DFT results

Formula & Symmetry & System & Functional & Remark & Result & experiment \\
\hline
SnSi$_3$C$_2$Ge$_2$ & P3m1, No. 156 & neutral Ge-on-Sn antisite (GeSn), supercell size: 32 atoms, reference: pure elements & r²SCAN & doubtful: it includes the strain energy of another functional's geometry & formation energy -0.10 eV & - \\
In$_2$ScGa$_2$AlN$_6$ & Cm, No. 8 & - & RPBE & doubtful: it includes the strain energy of another functional's geometry & In$_2$Ga$_3$AlN$_6$–In$_2$Sc$_3$AlN$_6$ mixing energy (Cm endmembers as reference) 13.27 meV atom⁻¹ & - \\
SnSb$_2$Te$_4$ & - & two-dimensional structure & HSE06@PBE & - & valence band maximum below the vacuum level 5.02 eV & - \\
In$_3$AsSb$_2$ & Imm2, No. 44 & - & PBE & - & atomic volume 34.1 Å3/atom & - \\
In$_2$Ga$_3$AlSb$_6$ & P1, No. 1 & neutral In-on-Sb antisite (InSb) (site 1 of 6), supercell size: 24 atoms, reference: pure elements & LDA & doubtful: it includes the strain energy of another functional's geometry & formation energy 1.15 eV & - \\
PtCu$_2$(010) surface & P2$_1$/m, No. 11 & 6.7 Å thick & r²SCAN & - & γ$_{surf}$ 1.91 J/m^2 & - \\
cubic InN(110) surface & - & 7.1 Å thick & RPBE & - & electron affinity χ 4.47 eV & InN (P63mc): electron affinity = 5.7 eV \\
SiP & - & As substituting for P (site 2 of 3) in a sheet, 1 in 18 & PBE & doubtful & electron affinity χ 3.98 eV & - \\
ordered Be$_5$Hf$_{0.5}$Zr$_{0.5}$ & P6/mmm, No. 191 & - & r²SCAN & - & stiffness matrix element C33 288.8 GPa; stiffness matrix element C44 172.8 GPa; highest phonon frequency at q = 0 for the cell used in the calculation 735.6 1/cm; Be$_5$Zr–Be$_5$Hf mixing energy (P6/mmm endmembers as reference) -0.061 meV atom⁻¹; ν$_H$ 0.139; longitudinal sound speed in the polycrystalline material 7.840 km/s & - \\
Sc$_2$Ni$_2$In & P4/mbm, No. 127 & - & PBEsol & - & atomic volume 16.5 Å3/atom & - \\
LiNiP$_2$O$_7$ & C2, No. 5 & - & r²SCAN & - & a 6.568 angstrom; b lattice parameter 7.896 angstrom; c 4.442 angstrom & - \\
α-GeSe & Pnma & sheet, 3 layers & HSE06@PBE & - & calculated E$_g$^dir 1.362 eV & GeSe (Pnma): smallest direct gap = 1.52 eV (nanostructure, 4 layers, diffuse reflectance) \\
thortveitite-type Mg$_2$As$_2$O$_7$(110) surface & - & 10.3 Å thick & PBE & doubtful: the cells may differ in a second way, such as a distortion that only some of them made, so their differences needn't come from the stated change & calculated energy gap 3.14 eV & - \\
NaLiHg & P$\bar{6}$m2, No. 187 & neutral Li-on-Hg antisite (LiHg), supercell of 36 atoms & PBE & - & DOS within ~0.4 eV of E$_F$ 0.451 states/eV per atom & - \\
wurtzite MgTe(11$\bar{2}$0) surface & - & 11.4 Å thick & PBE+D3(BJ) & - & valence band maximum below the vacuum level 5.86 eV & - \\
L12 PdAu$_3$ & Pm$\bar{3}$m, No. 221 & - & PBEsol & - & DOS within ~0.4 eV of E$_F$ 0.372 states/eV per atom; Drude plasma energy ħω_p averaged over directions 7.243 eV; product of resistivity and electron mean free path, averaged over directions 9.479 10⁻¹⁶ Ω m²; mixing energy relative to Pd and Au in the Fm$\bar{3}$m structure -76.03 meV atom⁻¹ & - \\